First-principles data

Crystal	Space group	Case	Theory	Result	observed
LiMoO2	I41/amd	-	r2SCAN+U	bulk modulus 136 GPa	-
AlGeO3	P-31m	-	G0W0@r2SCAN, with spin-orbit coupling where it matters, averaged at 300 K, over all directions	G₀W₀ mean hole effective mass mh* 0.63 m_e	-
SnSb2Te4	R-3m	temperature: 600, bands: hse06	Boltzmann transport with scattering in proportion to the density of states (r2SCAN's bands fitted to HSE06's, with spin-orbit coupling)	Seebeck coefficient S at 600 K and zero doping for a scattering rate proportional to the density of states 1 μV K⁻¹	-
α-GeSe	#62	-	r2SCAN+rVV10	V/N 23.4 Å³ per atom	volume = 22.57 Å³/atom (diffraction)
NaGeNbO₅	#14	-	r2SCAN+rVV10	pressure derivative of the average refractive index (dn/dP) 5.30 10⁻³ per GPa; maximum stress-optic constant C 12.64 per TPa; largest longitudinal-mode acousto-optic figure of merit 19.59 10⁻¹⁵ s³/kg; max. Brillouin FOM (n⁷p²/ρv) 532 10⁻⁹ m² s/kg	-
Ba₂LaNbO₆	#14	-	HSE06 hybrid DFT	theoretical bandgap 4.59 eV	-
MoBS3	P-3m1	-	r2SCAN+rVV10	V/N 16.3 Å³ per atom	-
GaAl₄Sb₅	#82	-	TASK	theoretical difference between the minimum direct gap and the fundamental gap with the TASK functional 0.48 eV	-
Fe₈Sn	#148	(21̄1̄3) surface	r2SCAN meta-GGA	WF 4.61 eV	-
Ta₃W₂Sb	#25	-	r2SCAN+rVV10	ΔEf -0.03 eV atom⁻¹	-
Sr₈BiSb₃Se₂	#5	(100) surface, another cut	r2SCAN+rVV10	surface energy σ 0.66 J/m²	-
AcZrNbO₆	#163	-	PBE0, of the electrons alone, at long wavelengths	refractive index anisotropy (Δn) 0.163; index of refraction 1.979	-